Simulation summary

Tl2CaI4 (C2/m), at 3 GPa by r2SCAN -> calculated electronic band gap 2.9 eV
Nb4CN3 (P2/m) by HSE12 -> calculated electronic band gap 0.0 eV
ScInS2 (P63/mmc), -4.5% biaxial strain in the (0001) plane by r2SCAN -> calculated electronic band gap 0.6 eV
Lu3LaN2Se2F2 (Cm) by r²SCAN+D3(BJ)-ATM+SOC -> calculated electronic band gap 2.0 eV
Cu2SiS3 (Cmc21), uniaxially strained by +1% along [100] by HSE06 -> calculated electronic band gap 2.5 eV; vs observed: unstrained Cu2SiS3 (Cc): band gap 2.56 eV (powder)
ScNaGeBr3Cl3 (P1) by HSE06 -> calculated electronic band gap 3.9 eV
SrBa3O4 (Pm-3m) by GW (G₀W₀@HSE06) -> calculated electronic band gap 3.9 eV
B3 zinc monoxide by LDA -> calculated electronic band gap 0.7 eV; vs observed: band gap 3.27 eV (zinc blende)
GaMnGe (P4/nmm), -1.2% (100) biaxial strain by HISS -> calculated electronic band gap 0.0 eV
CuPt2Ir (Pmmm) by rev-vdW-DF2+SOC -> calculated electronic band gap 0.0 eV
Sr2Ca4TeSe5 (C2), +1.12% shear strain between [100] and [010] by HSE06 -> calculated electronic band gap 2.8 eV
Zr2SiGeO8 (I-4m2), (110) in-plane biaxial strain of +2%, no out-of-plane cell relaxation by r²SCANh -> calculated electronic band gap 5.9 eV
ZnMg3S3Se (R3m), on the lattice of CdMg3S3Se by HSE06 -> calculated electronic band gap 3.1 eV
Al2CuAg (Cm) by HSE06 -> calculated electronic band gap 0.0 eV
Ni2LaSi2 (I4/mmm) by r2SCAN -> calculated electronic band gap 0.0 eV
Cd4Hg2S3Te3 (Cm) by PBEsol -> calculated electronic band gap 0.0 eV
diniobium pentoxide (Fdd2) by HSE06 -> calculated electronic band gap 5.5 eV; vs observed: Nb2O5 (orthorhombic, Pbam): band gap 3.5 eV
Ga3AlSb2PN (Pm) by WC -> calculated electronic band gap 0.0 eV
ZnCoSr2O2Se2 (P3m1) by HISS (remark: not the ground state) -> calculated electronic band gap 3.3 eV
BaInAlGe2 (P3m1) by HSE06 -> calculated electronic band gap 0.0 eV
TaLi3S3Te (R3m) by HSE06 -> calculated electronic band gap 3.5 eV
Ruddlesden-Popper distrontium titanate (I4/mmm), +1.5% (110) biaxial strain by HSE06 -> calculated electronic band gap 3.5 eV; vs observed: unstrained Sr2TiO4 (I4/mmm): band gap 3.25 eV (powder, photoelectrochemical photocurrent spectrum)
Ga3AgBa (I4mm), +1.6% (001) biaxial strain by OFR2 -> calculated electronic band gap 0.0 eV
NbTaAu6S8 (P-4m2) by PBEsol -> calculated electronic band gap 0.4 eV